- RuW$_3$ (space group Pm-3n, cubic): DFT (PBEsol) crystal density 17.78 g/cm3, ⟨d$_{NN}$⟩ 2.552 angstrom, unit-cell parameter a 4.959 angstrom, average nearest-neighbor distance at the 12-coordinate Ru site 2.772 angstrom
- AuO$_2$ (space group Cmcm, orthorhombic): r²SCAN+rVV10 DOS near E$_F$ (about ±0.2 eV) 0.754 states/eV per atom
- HfZrO4 (space group P-4m2), +3% biaxial strain in the (001) plane, other dimensions held: HSE06@PBE computed energy band gap 5.76 eV
- Li2FeTe2 (space group P-4m2), no spin: revPBE DOS near E$_F$ (about ±0.4 eV) 1.183 states/eV per atom
- ZrBr$_3$ (space group P6$_3$/mcm, hexagonal), under biaxial strain of +2.4% in the (11-20) plane: r²SCAN+D3(BJ) (remark: doubtful) DOS near E$_F$ (about ±0.2 eV) 0.314 states/eV per atom
- Ga$_3$B$_2$N$_5$ (space group I-4m2, tetragonal): PET-OMat-S (machine-learned potential) bulk modulus 225 GPa
- Ca$_2$BaF$_6$ (space group P-3m1, trigonal): PET-MAD-S 1.6 (machine-learned potential) Voigt–Reuss–Hill shear modulus 29.13 GPa, E$_{Hill}$ 77.22 GPa, elastic tensor component C$_{11}$ 104.7 GPa, elastic tensor component C$_{12}$ 58.52 GPa, elastic tensor component C$_{13}$ 53.26 GPa, elastic tensor component C$_{33}$ 124.3 GPa
- TaWNbS$_6$, sheet: DFT (PBE) ⟨d$_{NN}$⟩ 2.450 angstrom, thickness excluding van der Waals radii 3.155 angstrom, unit-cell parameter a 3.291 angstrom, b-axis length 17.12 angstrom, average nearest-neighbor distance at the 6-coordinate Ta site 2.473 angstrom
- CoCu (space group Pmm2), +1.5% biaxial strain in the (001) plane, other dimensions held: DFT (PBE) DOS near E$_F$ (about ±0.2 eV) 1.092 states/eV per atom, spin polarization ratio near the Fermi energy -69.16 %, largest local spin magnetic moment μ$_{spin}$ 1.618 Bohr magnetons
- MgCdCu2O4 (space group R3m): vdW-DF-C09 (remark: doubtful: it includes the strain energy of another functional's geometry) enthalpy of formation -1.29 eV/atom
- monoclinic HfO$_2$: HSE06@PBE computed minimum vertical band gap 5.948 eV [measured: smallest direct gap = 5.61 eV (monoclinic, powder, 300 K, diffuse reflectance)]
- AlBNP (space group P-6m2), +2% uniaxial strain along [11-20], other dimensions held: HSE06@PBE computed minimum vertical band gap 0.867 eV